Simulation summary

In the lab, FePO4 (P3121) shows a bulk modulus of 24.2 GPa (high-pressure neutron powder diffraction). Within r2SCAN+U, α-quartz-type FePO4 in P3121 is found to have a bulk modulus of 26 GPa.

Ba8Ag7PbTe8F8 in I-4m2 was studied in r2SCAN+rVV10, where its mass density equals 6.62 g/cm³, its energy relative to competing phases equals 71 meV/atom, its E_coh per atom equals 4.32 eV atom⁻¹ and its DOS at EF equals 0.31 per eV per atom.

Cu2ZnSiTe2Se2 in P1 was studied in HSE06+D3, where its enthalpy of formation equals -0.36 eV atom⁻¹.

Zr3InN in Pm-3m was studied in r²SCAN, where its net magnetization equals 0.00 μ_B/atom.

The (110) surface of Zn4B6O13 in I-43m was studied in r²SCAN (remark: may be polar), where its surface energy σ equals 1.65 J m-2.

Within r2SCAN+rVV10, Co2ZnGe in Fm-3m is found to have an atomic volume of 11.4 Å³ per atom.

Within r²SCAN, Ta3In in Pm-3n is found to have a mass density of 14.68 g/cm³, an energy relative to competing phases of 84 meV/atom and a DOS at EF of 1.59 per eV per atom.

Within r2SCAN+rVV10, HfRh3B in Pm-3m is found to have an atomic volume of 13.6 Å³ per atom.

Within r2SCAN+rVV10, the (310) surface of Y8C3O2 in C2/m is found to have a surface energy σ of 1.34 J m-2.

In experiments on CdV2O6 (C2/m), the density is 4280 kg/m³. Within r2SCAN+rVV10, brannerite CdV2O6 is found to have a mass density of 4.89 g/cm³, an energy relative to competing phases of -22 meV/atom and an E_coh per atom of 5.49 eV atom⁻¹.

Ga7Al24AsN32 in Cm was studied in r2SCANh, where its enthalpy of formation equals -1.33 eV atom⁻¹.

Within r²SCAN, Y5Sn4 in Cmce is found to have a bulk modulus of 64 GPa.